DFT results

Crystal	Symmetry	Case	Functional	Remark	Result	experimental value
V$_{2}$HfTaN$_{4}$	Pmm2, orthorhombic	-	r²SCAN+SOC	-	calculated band gap 0.00 eV	-
Ga$_{4}$BSb$_{5}$	I$\bar{4}$m2, tetragonal	-	DFT-PBEsol	without LO-TO splitting	ω$_{max}$(Γ) 467 cm-1	-
NbRb$_{2}$SeBr$_{3}$Cl$_{2}$	Fmm2, orthorhombic	-	DFT-PBEsol	-	calculated smallest direct gap 1.157 eV	-
Bi$_{4}$Te$_{4}$SeS	P2/m, monoclinic	-	DFT (LDA)	-	B$_{0}$ 40 GPa	-
Al$_{3}$InP$_{2}$As$_{2}$	Pmm2, orthorhombic	in the GaAl$_{3}$P$_{2}$As$_{2}$ lattice	DFT-PBEsol	-	calculated smallest direct gap 1.184 eV	-
Al$_{2}$K$_{2}$P$_{2}$S	C2/m, monoclinic	-	PET-OMat-S (machine-learned potential)	-	Voigt–Reuss–Hill shear modulus 19.18 GPa; E$_{Hill}$ 47.98 GPa; Hill-averaged Poisson ratio 0.251; speed of sound (longitudinal, polycrystalline) 5.183 km s⁻¹; polycrystalline transverse sound velocity 2.988 km s⁻¹; elastic Debye temperature θ$_{D}$ 337.9 K	-
AgRuNb$_{2}$	P4/mmm, tetragonal	-	RPA@r²SCAN	-	ΔH$_{f}$ 0.09 eV atom⁻¹	-
Ga$_{4}$N$_{3}$Sb	Pm, monoclinic	-	DFT (r2SCAN)	-	min. optical phonon freq. at Γ (imag. as negative) 80.90 cm-1	-
HfSeTe	C2/m, monoclinic	-	rev-vdW-DF2	-	min. optical phonon freq. at Γ (imag. as negative) 55.08 cm-1	-
Cd$_{2}$Cs$_{2}$BrCl$_{5}$	Cm, monoclinic	-	DFT (LDA)	-	calculated smallest direct gap 2.749 eV	-
RhRuTiGe	F$\bar{4}$3m, cubic	-	MACE-MPA-0 (machine-learned potential)	-	ΔH$_{f}$ -0.66 eV atom⁻¹	-
SnAg$_{2}$BeSe$_{4}$	I$\bar{4}$, tetragonal	-	RS-DDH	-	calculated smallest direct gap 1.315 eV	-
Al$_{5}$P$_{3}$As$_{2}$	Imm2, orthorhombic	-	TASK	doubtful	electron effective mass m* 0.33 m_0	-
3R-molybdenum diselenide	-	+1.5% axial strain along [11$\bar{2}$0] at fixed cross-section	GFN1-xTB (tight binding)	without LO-TO splitting	ω$_{max}$(Γ) 287 cm-1	MoSe2 (bilayer, P63/mmc): highest zone-centre phonon = 354 cm⁻¹ (few layers, 2 layers, 4 K, near-resonant Raman)
TiIrRhIn	I-4m2	+1% biaxial strain in the (001) plane, other dimensions held	hybrid DFT (HSE06)	-	electronic DOS in a window of about ±0.2 eV centered on the Fermi energy 0.233 states/eV per atom; Fermi-surface average of v$_{F}$ 7.693 10⁵ m/s; strain energy per atom 4.550 meV atom⁻¹; average in-plane stress (tensile positive) 4.567 GPa	-
CdPb$_{2}$S$_{2}$Se	Cm, monoclinic	under biaxial strain of +1% in the (001) plane	SevenNet-l3i5 (machine-learned potential)	-	atomic volume 27.6 Å³ per atom	-